Calculated properties

DFT (PBE) gives TaMoN2Br2 [P-6m2] a calculated E_gap of 0.00 eV.
hybrid DFT (HSE06) predicts that NaBiTi2O6 [C2/m] has a calculated E_gap of 4.12 eV. Experimentally, NaBiTi2O6 (alloy, R3c) has a band gap of 3.26 eV (diffuse reflectance).
DFT (LDA) predicts that GeSi5N8 [I-4] has a calculated E_gap of 3.58 eV.
rSCAN predicts that CdSnSeTe [Pmm2] (on the lattice of CdZnSeTe) has a calculated E_gap of 0.00 eV.
DFT (LDA) gives SiO2 [P6422] a calculated E_gap of 5.58 eV. Experimentally, SiO2 (amorphous, fused silica) has a band gap of 9.0 eV (298 K).
PBEsol+D3 predicts that bütschliite K2CaC2O6 (+4.5% uniaxial strain along [1-100], other dimensions held) has a calculated E_gap of 4.20 eV.
HSE06@PBE gives TaSbO5 [Pm] a calculated E_gap of 2.72 eV.
WC predicts that Ga3As2Sb [P3m1] has a calculated E_gap of 0.00 eV.